First-principles data

Q: What does rev-vdW-DF2 give for W2S3Se in Cm?
A: The calculated band gap is 0.84 eV.

Q: What does GGA-PBEsol give for tetragonal Au2 Hf1 S4 Zn1 in I-42m?
A: The atomic volume is 21.7 Å³/atom.

Q: What does HSE06@PBE give for trigonal Mo1 Se3 Te1 W1 in P3m1 ((0001) plane strained biaxially by +1.6%)?
A: The calculated band gap is 1.01 eV.

In experiments on GaAs (F-43m), the shear modulus is 47 GPa (polycrystal, 298 K). In experiments on GaAs (zincblende, F-43m), the Young's modulus is 120 GPa.
Task: estimate the MACE-MPA-0 (machine-learned potential) result for wurtzite gallium(III) arsenide.
Answer: isotropic shear modulus μ (Hill approximation) 31.75 GPa, polycrystalline Young's modulus (Hill) 82.06 GPa, elastic modulus C$_{11}$ 110.8 GPa, elastic modulus C$_{12}$ 50.30 GPa, elastic modulus C$_{13}$ 32.55 GPa and elastic modulus C$_{33}$ 140.6 GPa

Task: estimate the GGA-PBEsol result for a freestanding sheet of In1 S3 Sb1.
Answer: electron affinity χ 4.64 eV

Q: What does GGA-PBEsol give for Mg4GeSiO8 in P3m1?
A: The density is 3.602 g/cc, the avg. NN distance r$_{NN}$ is 1.808 Å, the lattice parameter a is 5.969 Å, the unit cell dimension c is 4.871 Å and the Mg-site bond length averaged over the 6 nearest neighbours is 2.115 Å.

Q: What does LDA give for rhombohedral Co12 Ta1 Ti3 in R-3m ((0001) plane strained biaxially by +2.4%)?
A: The calculated band gap is 0.00 eV.

Q: What does GGA-PBE give for tetragonal Nb1 Si6 Ta1 W1 in I4mm?
A: The ΔE$_{f}$ is -0.40 eV atom⁻¹.

Task: estimate the rev-vdW-DF2 result for rhombohedral Bi1 Sb3 Se3 Te3 in R3m.
Answer: atomic volume 30.3 Å³/atom

Task: estimate the PBE+rVV10L result for ScGaAs2 in P3m1 (at 4 GPa).
Answer: calculated minimum vertical band gap 1.030 eV

Task: estimate the GGA-PBE result for cubic Al1 B3 N4 in P-43m.
Answer: calculated band gap 3.60 eV

Task: estimate the PBEsol+D3 result for a sheet of As2S3 (+2% uniaxial strain in its plane, at right angles to a shortest lattice vector).
Answer: electron affinity χ 3.77 eV

Task: estimate the GGA-PBEsol result for hexagonal Ge1 Pb1 Rh6 in P-6m2 ((0001) plane strained biaxially by +2.4%).
Answer: average DOS within approximately ±0.2 eV of the Fermi level 0.928 states/eV per atom

Task: estimate the LDA result for tetragonal Hf2 N5 Zr3 in I4/mmm.
Answer: atomic volume 11.4 Å³/atom

Task: estimate the HSE result for a freestanding sheet of vanadium diselenide (in-plane ε$_{xx}$ = ε$_{yy}$ = +2.4%) (remark: not the ground state; doubtful).
Answer: net spin moment 0.36 μB/atom

Q: What does GGA-PBEsol give for Y2InN3 in P-3m1 (on the lattice of Sc2InN3) (remark: without LO-TO splitting)?
A: The ω$_{max}$(Γ) is 673 cm-1.

Q: What does rigid-ion Morse (force field) give for rhombohedral Mg1 O2 Zn1 in R-3m (ε_[1-100] = -1.6%, uniaxial)?
A: The elastic strain energy is 2.080 meV/atom and the applied uniaxial stress (σ > 0 for tension) is -4.494 GPa.

In the lab, GeSe (Pnma) shows a bulk modulus of 37.9 GPa.
Q: What does LDA give for α-germanium monoselenide in Pnma?
A: The K$_{0}$ is 40 GPa.

Task: estimate the PET-OMat-S (machine-learned potential) result for tetragonal Co1 Ni2 Ru1 Si8 in P4mm ((001) plane strained biaxially by -1%).
Answer: elastic strain energy 1.028 meV/atom and mean in-plane stress σ$_{∥}$ (positive = tensile) -1.250 GPa

Q: What does GGA-PBEsol give for hexagonal Al1 Ba1 Si1 in P-6m2 ((0001) plane strained biaxially by -1.5%) (remark: without LO-TO splitting)?
A: The ω$_{max}$(Γ) is 444 cm-1.

Q: What does PBE+D3(BJ) give for trigonal Nb1 Se1 Te1 in P3m1?
A: The atomic volume is 22.8 Å³/atom.

Task: estimate the RPBE result for monoclinic Al1 In1 O3 in Cm.
Answer: calculated band gap 1.91 eV

Task: estimate the GGA-PBEsol result for Sc5InN6 in C2/m (remark: doubtful: it includes the strain energy of another functional's geometry).
Answer: ΔE$_{f}$ -1.68 eV atom⁻¹

Task: estimate the GGA-PBEsol result for MoGeSi in I4mm (-1.5% uniaxial strain along [001]).
Answer: elastic strain energy 4.210 meV/atom and applied uniaxial stress (σ > 0 for tension) -6.424 GPa